Formula  Symmetry  Method  Formation enthalpy [eV/atom]  lab value
BaYAgSe3  Cmcm, no. 63  r2SCAN+rVV10  -1.82  -
Zn4BeS5  I-4m2, no. 119  r2SCAN+rVV10  -1.00  -
Mg4V2O9  P-3c1  r2SCAN+U  -2.74  -
bismuthinite (Bi2S3)  Pnma, no. 62  r2SCAN+rVV10  -0.45  formation enthalpy -143.1 kJ/mol, or -0.2966 eV/atom (bismuthinite)
BaScO3  Pm-3m  DFT (r2SCAN)  -3.05  -
Y6N5  C2/m, no. 12  DFT (r2SCAN)  -1.77  -
Sr5Sn2P6  Pbam, no. 55  r2SCAN+rVV10  -1.05  -
filled skutterudite SrFe4Sb12  -  DFT (r2SCAN)  -0.10  -
CuCd3InS5  P1, no. 1  DFT (r2SCAN)  -0.74  -
beta-GeSe2  -  r2SCAN+rVV10  -0.29  formation enthalpy -0.353 eV per atom (by combustion calorimetry in fluorine)
BaAu2S2  I4_1/amd, no. 141  HSEsol  -1.04  -
La4GeAsTe2  P2/m, no. 10  DFT (r2SCAN)  -1.72  -
Al2GeO5  Cmcm, no. 63  r2SCANh  -2.73  -
defect chalcopyrite CdIn2Se4  I-4  HSE06+D3  -0.67  -
Sr3Cu2O4Cl2  I4/mmm  r2SCANh  -2.24  -
Ca3Ga2N4  C2/c  hybrid DFT (HSE06)  -0.76  -
FeCo3Ge  R3m  DFT (r2SCAN)  -0.09  -
Sr2Ga6O11  Pnnm, no. 58  DFT (r2SCAN)  -2.36  -
Sc2HfN  P6_3/mmc, no. 194  DFT (r2SCAN)  -1.01  -
SnTa3S6  P63/mcm  DFT (r2SCAN)  -1.14  -
hexagonal Li2O2  -  HSEsol  -1.48  formation enthalpy -634.3 kJ/mol, or -1.644 eV/atom (298.15 K)
CaAgAs  P-62m, no. 189  DFT (r2SCAN)  -0.90  -
ZrNb3  Immm, no. 71  DFT (r2SCAN)  0.07  -
K2BeSnTe4  I-42m, no. 121  PBE0  -0.70  -
δ-Ni2Al3  P-3m1  DFT (r2SCAN)  -0.64  formation enthalpy -282.42 kJ/mol (298 K)
LiCuV2O6  R3, no. 146  r2SCAN+U  -2.11  -
rhombohedral BiAlO3  R3c  hybrid DFT (HSE06)  -2.08  -
PbTi2SnO6  P4/mmm  DFT (r2SCAN)  -2.43  -
Sr3Pd2Au3  Cmcm, no. 63  DFT (r2SCAN)  -0.73  -
Ti6In2O  C2/m  DFT (r2SCAN)  -0.84  -
GdCu4In  F-43m, no. 216  DFT (r2SCAN)  -0.28  -
BaInGeF  P4/nmm, no. 129  hybrid DFT (HSE06)  -1.74  -